Computed values

formula, space group, system, expt., method, remark, result
Ru5Nb3Ti2, -, "(100)-oriented film, approx. thickness: 13 Å, orientation: {211} (parent cubic basis), substitution: Al for outermost Ru", -, HISS, -, density of states within about 0.2 eV of the Fermi level 0.378 states/eV per atom
Co2FeCr(100), I-4m2, 3.5 Å thin film, -, HSE, -, density of states within about 0.2 eV of the Fermi level 0.223 states/eV per atom; spin polarisation near the Fermi level 22.82 %; largest spin moment on one atom 3.751 μB
ZnHg3Ge2Te8, C2, -, -, PET-OMAD-S (machine-learned potential), -, formation energy -0.11 eV/atom
Fe4Ge(110), I4/m, 8.7 Å thin film, -, HSE, -, density of states within about 0.2 eV of the Fermi level 0.370 states/eV per atom; spin polarisation near the Fermi level -20.34 %; largest spin moment on one atom 3.145 μB
B1 GaN, -, "Ta-on-Ga substitution, site fraction 1/27", -, r²SCAN+D3(BJ)-ATM+SOC, -, substitution energy 0.06 eV
AlGa3In3Sb7, Cm, "neutral In interstitial, 42-atom host supercell, chemical potentials taken from the elemental phases", -, vdW-DF3-opt2, doubtful: it includes the strain energy of another functional's geometry, formation energy 1.39 eV
Ir3Fe, Pm-3m, "Pt-on-Ir substitution, 16.7% Pt doping", -, BLYP, doubtful, density of states within about 0.4 eV of the Fermi level 1.079 states/eV per atom; largest spin moment on one atom 2.792 μB
hcp Au, -, -, -, GGA-PBEsol, -, density of states within about 0.2 eV of the Fermi level 0.303 states/eV per atom; mean Fermi velocity 12.29 10⁵ m/s
VCo2Ga3, P4/mmm, "(110) surface, 5.9 Å film", -, GGA-PBEsol, doubtful, surface energy 1.81 J/m2
Cd8O2SeS5, Pm, -, -, HSE, -, volume 23.3 Å³/atom
Hf2N2O, P21/m, "(010) surface, 6.8 Å film", -, HSE, -, ionization energy 4.89 eV
Ag5Pt3(110), P4/mmm, 9.9 Å thin film, -, EAM (force field), -, surface energy 1.40 J/m2
In6P2As3Sb, P1, "Si-on-P substitution (site 1 of 2), site fraction 1/4", -, r²SCAN, -, substitution energy 1.51 eV
ZnCd6S7, F222, "Hg-on-Cd substitution (site 1 of 3), site fraction 1/12", -, rev-vdW-DF2, -, substitution energy 1.00 eV
Al6Zn2Rh(10-10), P-62m, 18.4 Å thin film, -, GGA-PBEsol, -, surface energy 1.05 J/m2
Ti3MoSi4, Pm, "neutral Ti vacancy (site 1 of 3), 32-atom cell", -, r²SCAN, -, density of states within about 0.4 eV of the Fermi level 0.497 states/eV per atom
HfTiInN, P-3m1, -, -, GGA-PBEsol, -, elastic constant C33 269.4 GPa; elastic constant C44 99.81 GPa; Poisson's ratio (Hill average) 0.233; longitudinal speed of sound in a polycrystal 5.424 km/s; transverse speed of sound in a polycrystal 3.201 km/s; elastic Debye temperature 425.6 K
SnTiS2Se2, P3m1, "Sb-on-Se substitution (site 3 of 4), site fraction 1/16", -, optB86b-vdW, doubtful: it includes the strain energy of another functional's geometry, substitution energy 1.01 eV
hexagonal Pt2Si, -, "Al-on-Pt substitution (11-fold site), 16.7% Al doping", -, v2-sregTM, -, density of states within about 0.4 eV of the Fermi level 0.230 states/eV per atom
Sc2HfIn, P4/mmm, "(110) surface, 6.9 Å film", -, HSE03+SOC, -, computed band gap 0.00 eV
SrLaO4, Cm, "(010) surface, 4.1 Å film", -, TASK, -, work function 4.24 eV
Al5NiTi, Cm, -, -, r²SCAN, -, volume 15.1 Å³/atom
LaAl4, I4/mmm, "neutral Al vacancy (4-fold site), 25-atom cell", -, BEEF-vdW, -, density of states within about 0.4 eV of the Fermi level 0.487 states/eV per atom
ordered TiIn0.5Al0.5, P4/mmm, -, -, WC, -, computed band gap 0.00 eV
BaPdSi, P213, "(001) surface, 10.0 Å film", -, r²SCAN, -, mean distance to the nearest neighbour 2.609 Å; distance between the film's outermost nuclei 8.599 Å; shortest distance between two atoms 2.315 Å
Sc2Se, P6_3/mmc, "Cl-on-Se substitution, site fraction 1/8", -, r²SCAN+SOC, -, density of states within about 0.4 eV of the Fermi level 1.256 states/eV per atom
NiCs2BrCl5, I4mm, -, -, PET-OMat-S (machine-learned potential), -, shear modulus (Hill average) 4.17 GPa; Young's modulus (Hill average) 11.13 GPa; elastic constant C11 18.87 GPa; elastic constant C12 6.13 GPa; elastic constant C13 8.44 GPa; elastic constant C33 17.29 GPa
In5Sr(10-10), P6/mmm, 9.0 Å thin film, -, r²SCAN+rVV10, -, density of states within about 0.2 eV of the Fermi level 0.451 states/eV per atom
Ga3PdPt4Sr2, P-4m2, "neutral vacant Sr site, 30-atom supercell", -, HSEsol, -, density of states within about 0.4 eV of the Fermi level 0.306 states/eV per atom
RhRb2F6, P-3m1, "neutral Li interstitial defect, 27-atom host supercell, chemical potentials taken from the elemental phases", -, GGA-PBEsol, -, formation energy -3.83 eV
Al7Co3MoTa, P1, -, -, MS-PBEl, -, density of states within about 0.4 eV of the Fermi level 0.663 states/eV per atom
LaBS3(100), P2_1/m, 10.0 Å thin film, bulk LaBS3 (Pna21): band gap = 3.18 eV, TASK, -, computed band gap 2.60 eV